formula, symmetry, theory, remark, volume [Å³/atom], measured
N2 Sc1 Ti1, "P4/mmm, #123", PBEsol, -, 10, -
Bi1 Br6 Sb1, "C2, #5", PET-MAD-S 1.6+D3(BJ) (machine-learned potential), -, 34, -
ZrTiGeSi3, C2, PET-MAD-S 1.6 (machine-learned potential), -, 16, -
Ge1 Sb2 Se4, "R3m, #160", LDA, -, 24, -
Co1 Pt1 Si2, "Pmc2_1, #26", PET-OMat-S (machine-learned potential), -, 13, -
Cd1 O6 Sn2 Zn1, "R3, #146", PBE, -, 13, -
Ga1 In1 Mg1 O4, "Imma, #74", SevenNet-l3i5 (machine-learned potential), -, 12, -
C3 Si2 Sn1, "Cmc2_1, #36", PBEsol, -, 12, -
fluorite-type cobalt disilicide, "Fm-3m, #225", PET-MAD-S 1.6 (machine-learned potential), -, 12, volume 12.87 Å³/atom (diffraction)
Ga9 In3 S9 Se2 Te1, "P31m, #157", MACE-MPA-0+D3(BJ) (machine-learned potential), -, 24, -
Ge2 Si2 Ti1 Zr1, "C2, #5", PET-MAD-S 1.6 (machine-learned potential), -, 16, -
In2 N1 P5 Sc3 Y1, "C2/m, #12", LDA, -, 18, -
rock-salt HgTe, Fm-3m, LDA, -, 26, HgTe (F-43m): volume 33.70 Å³/atom (diffraction)
Fe5 Ni1, "Cmmm, #65", EAM (force field), -, 12, -
Pt1 Si1 Ti1, "F-43m, #216", MACE-MPA-0 (machine-learned potential), -, 17, -
Al2Ni, P-3m1, MACE-MPA-0 (machine-learned potential), -, 14, -
face-centered cubic elemental barium, -, MS2, -, 66, "Ba (Im-3m): volume 63.44 Å³/atom (300 K, diffraction)"
Y2Sc6AlInN10, Pm, SevenNet-0 (machine-learned potential), -, 12, -
Zn2SnSiN4, Pc, PBEsol, -, 12, -
β-H2CdO2, -, PBE+D3(BJ), -, 10, H2CdO2 (Cm): volume 9.85 Å³/atom (diffraction)
Sc1 Si4 Sr1, "I-4m2, #119", r²SCAN, -, 20, -
Al1 Bi1 V1, "P3_112, #151", LDA, doubtful, 18, -
BiSb3SeTe5, Cm, PET-OMat-S+D3(BJ) (machine-learned potential), -, 31, -
beta-elemental tin, "I4_1/amd, #141", PBEsol, -, 27, volume 27.05 Å³/atom (diffraction)